{"compound": "bare MgO(100)", "system": "surface Mg atom (bonded to 5 O, and to O of the adsorbate; 0.1 Å above the adsorbate-free surface's top heavy atom) beside intact adsorbed acetic acid, coverage 0.71 per nm²", "method": "PBEsol ΔSCF on r²SCAN+rVV10 geometries", "remark": "its calibration, in a metal, may not carry over; at best metastable, as a reacted form is lower", "magnesium 2p3/2 ionisation energy referred to the adsorbate-free surface's vacuum level after calibration against a single measured line [eV]": 53.59}
{"compound": "quartz (SiO₂)", "space_group": "P3₂21, No. 154", "system": "pair made of substitutional Mg on the Si site and a H interstitial defect (Mg_Si–Hᵢ), M_tot = 1 μ_B at q = +2, M_tot = 0 μ_B at q = +1", "method": "HISS", "remark": "it has rearranged away from the named sites; the same atoms are lower as another defect; this method missed its lab check", "trap level Et − Ev (2+/+) [eV]": 1.06, "trap depth Ec − Et (2+/+) [eV]": 7.91}
{"compound": "cubic GaAs", "system": "substitutional Pd on the Ga site (PdGa)", "method": "DD-RSH-CAM", "remark": "a charge may not be stable; a lower state may be missing", "zero-phonon transition energy for electron capture by the q = 0 defect [eV]": 0.93, "lattice reorganization energy λ (e⁻ capture, initial q = 0) [eV]": 0.20, "mean phonon energy Eph for capture of an electron by the 0 charge state [meV]": 20, "lower-bound Huang-Rhys factor for capture of an electron by the defect with charge 0": 10.2, "classical barrier for nonradiative electron capture in the 0 charge state [eV]": 0.66, "photoluminescence peak energy for radiative recombination of a conduction-band electron with the defect in charge state 0 [eV]": 0.73}
{"compound": "amorphous sp²-BN", "system": "one H2 molecule, at one supercell's bottleneck, ringed by 9 B and 9 N atoms and centred 2.15 Å from the nearest atom of the empty host, with a closest H–N contact of 1.96 Å", "method": "transition-state theory on r²SCAN+rVV10", "remark": "not checked against measurements; the glass is a bond-switching model; for the intact gas, which may also react with the glass; uncertain by an order of magnitude or more; a real film may be far more permeable", "cell-specific log10 permeability (mol/(m s Pa), dilute gas, T = 25 °C)": -22.2, "cell-specific log10 permeability (mol/(m s Pa), dilute gas, T = 200 °C)": -18.8, "cell-specific log10 permeability (mol/(m s Pa), dilute gas, T = 400 °C)": -17.1}
{"compound": "monoclinic HfO2", "space_group": "P21/c", "system": "vacancy of Hf next to a vacancy of O, charge -1, spin 1/2, on the O site with 3 Hf at a mean 2.08 Å, about C1 symmetry, nucleus: O with 3 Hf at 2.04 to 2.11 Å, 2.55 Å from the atom with the most spin", "method": "r²SCAN on HSE06 geometries", "remark": "this charge is never the stable one; in a test radical the isotropic part was over 25% off the all-electron value", "a_iso(¹⁷O) [MHz]": -4.01, "oxygen-17 anisotropic hyperfine constant b, defined by A∥ = a + 2b [MHz]": -4.07}
{"compound": "amorphous InZnO_x (In/Zn = 5/1)", "system": "In atom (neighbours O at 2.10, 2.12, 2.22, 2.23, 2.31 and 2.46 Å; nearest metal Zn at 3.14 Å; 4.61 Å from the defect) at interstitial H (charge 0; as H on metal; nearest metals Zn at 1.9 Å, Zn at 2.8 Å, Zn at 3.0 Å, In at 3.0 Å and In at 3.1 Å)", "method": "r²SCAN", "remark": "a learned potential made the glass; this method's Ga and In couplings were 30 to 70% too small in two measured radicals; the isotropic part lacks core polarization; this form is never the stable one in HSE06", "isotropic hyperfine constant A_iso of ¹¹⁵In [MHz]": 43.7, "¹¹⁵In HFCC (smallest-magnitude principal component) [MHz]": 39.1, "intermediate-magnitude principal value of the ¹¹⁵In hyperfine tensor [MHz]": 39.5, "¹¹⁵In hyperfine coupling tensor principal component (largest in magnitude) [MHz]": 52.6}
{"compound": "Ti₂CdC MAX phase", "observed": "a = 3.099, c = 14.41 Å", "method": "r²SCAN", "a [Å]": 3.087, "unit cell dimension c [Å]": 14.460}
{"compound": "hexagonal Ru", "space_group": "P6₃/mmc, No. 194", "system": "H interstitial defect (Hᵢ), most favorable position, H 6-fold coordinated by Ru, with respect to H in gaseous H₂", "method": "r²SCAN+rVV10 on rescaled r²SCAN geometries", "E_sol (no ZPE) [eV]": 0.27, "solution energy E_sol with r²SCAN ZPE [eV]": 0.31}
{"compound": "4H-SiC", "space_group": "P6₃mc, No. 186", "system": "substitutional Ga on the Si site (GaSi), 4H polytype, charge 0, spin 1/2, on the hexagonal site of Si, about C1 symmetry, nucleus: C with 4 Si at 1.89 to 1.90 Å, 6.05 Å from the atom with the most spin", "method": "r²SCAN on HSE06 geometries", "remark": "in a test radical the isotropic part was over 25% off the all-electron value", "A_iso(¹³C) [MHz]": 8.97, "dipolar ¹³C hyperfine coupling constant T (A∥ = a_iso + 2T) [MHz]": 6.13}
{"compound": "single H2O inserted as an intact molecule or an OH pair into an a-InGaZnO₄ model cooled at 3 K/ps", "system": "at a site beside a void where it rests at charge 0 as two hydroxyls, with O bonded to Ga at 1.91 Å, Zn at 2.01 Å, Zn at 2.09 Å, and O bonded to Ga at 2.01 Å, In at 2.26 Å", "method": "r²SCAN", "remark": "a learned potential made the glass; not checked against measurements, and a related check on crystals missed; one site in one model", "E(2 OH) − E(intact molecule) [eV]": -1.22}
{"compound": "SiO2 on Si(001) (model 3)", "system": "Si dangling bond (backed by three Si, a centre of the Pb family) near the interface, 0.9 Å into the Si from interface 1", "method": "TASK", "remark": "one site in one model; the same calculation in HSE06 failed its lab check", "Hubbard U of the defect level, U_eff, with q = 0 as the middle charge state [eV]": 0.88}
{"compound": "gaseous NiS", "system": "name: nickel monosulfide", "method": "ωB97M-V//ωB97X-D3(BJ)", "Ni 3d AO contribution to the ionized MO (vertical ionization) [%]": 77, "Ni 4s AO contribution to the ionized MO (vertical ionization) [%]": 17, "S 3p AO contribution to the ionized MO (vertical ionization) [%]": 6, "root-mean-square radius of the orbital emptied on vertical ionisation [Å]": 1.0}
{"compound": "gas-phase dissociative electron attachment e⁻ + GaH(OtBu) → GaH + OtBu⁻", "method": "r²SCAN-D4//ωB97X-D3(BJ)", "remark": "not checked against measurements", "thermochemical threshold at 0 K [eV]": 0.81}
{"compound": "the aqueous reaction HF + GeHF2(SiH3) → GeF3(SiH3) + H2", "system": "undissociated molecules at 1 mol/L in pure water, no explicit solvent", "method": "DLPNO-CCSD(T)/CBS//B3LYP-D4 plus ωB97M-V/SMD solvation", "remark": "checked against only a few measurements; the continuum hydrates HF too weakly", "ΔG of reaction (25 °C) [kJ/mol]": -37.4}
{"compound": "the gas-phase reaction Al(CH3CH(CH3)O)(CH3)2 + Si(OH)(OSiH3)3 → Al(CH3CH(CH3)O)(CH3)(OH) + Si(CH3)(OSiH3)3", "system": "second reactant: a molecular model of a lone silanol; surface modeled: silica", "method": "PW6B95-D3(BJ)//ωB97X-D3(BJ)", "remark": "not checked against measurements", "enthalpy change from reactants to products at 298 K [kJ/mol]": -37.7}
{"compound": "clean TaC(100) with adsorbed HF", "system": "intact molecule, surface coverage 0.78 nm^-2", "method": "r²SCAN+rVV10", "remark": "at best metastable, as a reacted form is lower in r2SCAN+rVV10", "shortest bond from adsorbate F to surface Ta [Å]": 2.42, "maximum change in F–H bond length upon adsorption [Å]": 0.053}
{"compound": "zincblende SiGe", "system": "Ge-site vacancy (VGe), an ordered alloy, charge -2, spin 1, about D2d symmetry, nucleus: Si with 4 Ge at 2.40 to 2.44 Å, 4.24 Å from the atom with the most spin, mean of 4 alike", "method": "HSE", "remark": "a lower, rearranged state exists; the state is in doubt; the isotropic part lacks core polarization", "isotropic part of the ²⁹Si hyperfine tensor [MHz]": -16.4, "b(²⁹Si) (A∥ = a + 2b) [MHz]": -2.40}
{"compound": "gas-phase reaction [Li(OEt)]2 → 2 Li(OEt)", "method": "r²SCAN-D4//PBE0-D3(BJ)", "remark": "not checked against measurements", "heat of dissociation at 298 K [kJ/mol]": 236.7}
{"compound": "clean (110) surface of tungsten", "system": "(cyclopentadienyl)tris(dimethylamido)hafnium adsorbed on a full inhibitor layer of ethanol (bound by EtOH → C2H5O* + ½ H2; 6.7 per nm²), less one molecule per cell,, in-plane cell area 1.48 nm²", "method": "transition-state theory on rev-vdW-DF2//r²SCAN+rVV10", "remark": "not checked against measurements; its electronic state is in doubt; the reference layer relaxed to a lower form; with estimated vibrations", "decadic logarithm of the molecular desorption rate constant in s⁻¹ at 150 °C": 12.2}
{"compound": "gas-phase dissociative ionization e⁻ + W(tBu)Cl5 → WCl5 + tBu⁺ + 2 e⁻", "method": "r²SCAN-D4//ωB97X-D3(BJ)", "remark": "not checked against measurements", "thermochemical threshold at 0 K [eV]": 7.30}
{"compound": "P42/nmc-phase Hf₀.₅Zr₀.₅O₂ whose cation sites are 12.5% Y and whose O sites are 3.12% vacant, the vacancies compensating the dopant", "system": "0% biaxial strain relative to the polar phase's (001) plane, lowest-energy orientation for this phase, one Hf₁₄Zr₁₄Y₄O₆₂ SQS cell", "method": "LDA", "remark": "not checked against measurements; the tetragonal cell is distorted, and is tetragonal only on average", "smallest pseudocubic lattice constant [Å]": 5.036, "intermediate pseudo-cubic cell parameter [Å]": 5.059, "maximum pseudocubic lattice parameter [Å]": 5.195}
{"compound": "reactant-side complex (gas-phase ligand exchange, NbF₅ + SiH₂Cl₂ → NbClF₄ + SiH₂ClF)", "system": "singlet spin state", "method": "ωB97X-D3(BJ)", "entropy with respect to the infinitely separated reactants (298 K, 1 bar) [J/(mol K)]": -146.0, "total Hirshfeld charge of the reactant 1 fragment [e]": -0.15}
{"compound": "amorphous indium gallium zinc oxide with an atomic ratio of In:Ga:Zn = 1:2:1", "system": "O atom (neighbours Ga at 1.83 Å (which has 4 O), Zn at 1.95 Å (4 O), Zn at 1.97 Å (4 O); 2.98 Å from the defect) at an O vacancy holding one H (charge -1; as H on metal; the missing O was bonded to 1 In, 1 Ga and 1 Zn; nearest metals Ga at 1.7 Å, In at 2.1 Å, Zn at 2.5 Å, Ga at 2.9 Å and Ga at 3.1 Å)", "method": "HSE06 on r²SCAN geometries", "remark": "such values missed their lab check; a learned potential made the glass; it may ionize in a larger cell; metals trap two of the electrons, and in HSE06 such forms are almost never as stable as charge +1", "C_Q(¹⁷O) [MHz]": 5.58, "electric-field-gradient (EFG) asymmetry η": 0.42}
{"compound": "isolated system of one neutral cadmium atom and one neutral mercury atom", "system": "pair energy minus the sum of the isolated-atom energies, lowest state found", "method": "scalar-relativistic LDA", "remark": "not checked against measurements", "pair potential V(r) at r = 0.9 Å [eV]": 499.0, "pair potential V(r) at r = 1 Å [eV]": 319.3, "pair potential V(r) at r = 1.1 Å [eV]": 207.3, "pair potential V(r) at r = 1.2 Å [eV]": 136.5, "pair potential V(r) at r = 1.3 Å [eV]": 90.68, "pair potential V(r) at r = 1.4 Å [eV]": 59.99}
{"compound": "In₂O₃ (amorphous)", "system": "O atom (bonded to 4 In at 2.13 to 2.49 Å), pristine structure from quench run 1", "method": "LAK on r²SCAN geometries", "remark": "such values missed their lab check; a learned potential made the glass", "C_Q(¹⁷O) [MHz]": 3.14}
{"compound": "SiClF₃* dissociation to SiClF₂* + F* on the NiSi(111) surface exposing both Ni and Si", "method": "rev-vdW-DF2", "remark": "not checked against measurements", "reaction energy with each species adsorbed separately [eV]": -1.12}
{"compound": "gaseous SF4⁻", "system": "doublet, anion of: sulfur tetrafluoride", "method": "ωB97X-D3(BJ)", "Hirshfeld partial charge on sulfur [e]": 0.22, "partial charge per F atom (Hirshfeld) [e]": -0.30, "Hirshfeld spin density on S": 0.57, "Hirshfeld Nα − Nβ for each F atom": 0.11}
{"compound": "Co", "space_group": "P63/mmc", "system": "open step along [1-100] on the (0001) surface, unreconstructed, one layer high, from the vicinal (11-26) surface with terraces 3.7 Å wide, mean of two alternating steps", "method": "LDA on rescaled PBEsol geometries", "remark": "such dipoles came out smaller than the few measured ones", "step dipole moment per repeat unit (positive when it reduces the work function) [D]": 0.313}
{"compound": "an O vacancy in amorphous In-Zn oxide (In:Zn = 1:1)", "system": "162-atom sample no. 3", "method": "HSE06 + transition-state theory with r²SCAN prefactors", "remark": "a learned potential made the glass; not checked against measurements", "log10 of the defect diffusivity in cm²/s, charge +2, 100 °C": -15.4, "log10 of the defect diffusivity in cm²/s, charge +2, 200 °C": -12.9, "log10 of the defect diffusivity in cm²/s, charge +2, 300 °C": -11.2, "log10 of the defect diffusivity in cm²/s, charge +2, 400 °C": -10.1}
{"compound": "Cr3Si-type Mo₃Sn", "system": "(111)-oriented single crystal, current in the (111) plane at 90° to [101̄], completely diffuse boundary scattering at the surfaces", "method": "r²SCAN + a Boltzmann size-effect model", "remark": "not checked against measurements; its bulk resistivity comes from a calculation that missed its lab check", "square-wire resistivity at 295 K and 5 nm linewidth [μΩ cm]": 36.0, "square-wire resistivity at 295 K and 10 nm linewidth [μΩ cm]": 26.4, "square-wire resistivity at 295 K and 20 nm linewidth [μΩ cm]": 21.8}
{"compound": "organosilicate glass (SiCOH) with CH3/Si = 2/3 (Si₂₇C₁₈O₄₅H₅₄ model)", "system": "reaction Si-CH3 + NH3 → Si-NH2 + CH4 of one molecule with one Si-CH3 bond, attack on Si bonded to 3 O and 1 C, cleaving one 1.83 Å bond to C that carries 3 H and 1 Si, at 110°, 110° and 112° to that bond, site chosen for low TS energy", "method": "transition-state theory on r²SCAN+rVV10", "remark": "not checked against measurements; the glass is a bond-switching model; may be several orders of magnitude too high; no tunnelling or back reaction", "log10 of the first-order rate constant in s⁻¹ at 25 °C for a molecule adjacent to the bond": -8.7, "log10 of the reaction rate per bond in s⁻¹ at 25 °C, in equilibrium with the gas at 1 bar": -23.7}
{"compound": "gas-phase reaction Mg(guan)2 → Mg(guan) + guan", "system": "guan: N,N'-diisopropyl-2-dimethylamidoguanidinato", "method": "PBE0-D3(BJ)", "Mg-N bond length to the leaving ligand in the reactant [Å]": 2.049, "total Wiberg-Mayer bond order to the leaving ligand": 0.37, "total Bader charge of the departing ligand in the reactant complex [e]": -0.85, "electronic dissociation energy to unrelaxed fragments [kJ/mol]": 498}